First-principles data

Calculations on TiTcO4 (space group Cmmm, no. 65) with r2SCAN+U yield a cell volume per atom of 10.8 Å³ per atom. Calculations on YMgB (space group P-3m1, no. 164) with r²SCAN yield a magnetic moment per atom of 0.14 μ_B/atom. With r2SCAN+D4, we obtain for C4O4N2SBr2 (space group C2/c, no. 15) a cell volume per atom of 16.6 Å³ per atom. Measurements on it find a volume of 17.30 Å³/atom (296 K, diffraction). Calculations on AlPS4 (space group P-42c, no. 112) with r2SCAN+rVV10 yield a ΔHf of -0.69 eV/atom.